La2MnAlO6 (space group P4/mmm), at 5 GPa
functional: GGA-PBE
lattice constant a: 3.832 Å
lattice constant c: 7.606 Å
density: 6.777 g/cm³
mean distance to the nearest neighbour: 2.055 Å

vacancy-ordered double perovskite Cs2SnCl6 (space group Fm-3m), -1% biaxial strain in the (001) plane
functional: PBE0@PBE
calculated band gap: 4.68 eV
experiment: unstrained Cs2SnCl6 (cubic vacancy-ordered perovskite, Fm-3m): optical gap 4.4 eV (powder, optical absorption)

K2GeO3 (space group C2/c)
functional: GGA-PBE
density: 2.779 g/cm³
mean distance to the nearest neighbour: 2.067 Å
lattice constant a: 6.099 Å
lattice constant b: 11.41 Å
lattice constant c: 7.146 Å
β of the conventional cell: 107.2 °
experiment: K2GeO3 (phase not stated): density 3.4 g/cm³ (294.65 K)

B4N3Sb (space group Amm2)
functional: r²SCAN
remark: doubtful: it includes the strain energy of another functional's geometry
formation energy: -0.07 eV per atom

B1 LiCl, +1.6% biaxial strain parallel to (110)
functional: GGA-PBE
mean electron effective mass: 0.47 electron masses

ordered AgTa0.5Nb0.5O3 (space group R3)
functional: RPBE
formation energy: -1.87 eV per atom

HgPbS2 (space group P-4m2)
functional: RPBE
calculated band gap: 0.64 eV

Sn3SSe5 (space group P3m1)
functional: PET-OMat-S+D3(BJ) (machine-learned potential)
elastic constant C44: 8.31 GPa
Poisson's ratio (Hill average): 0.274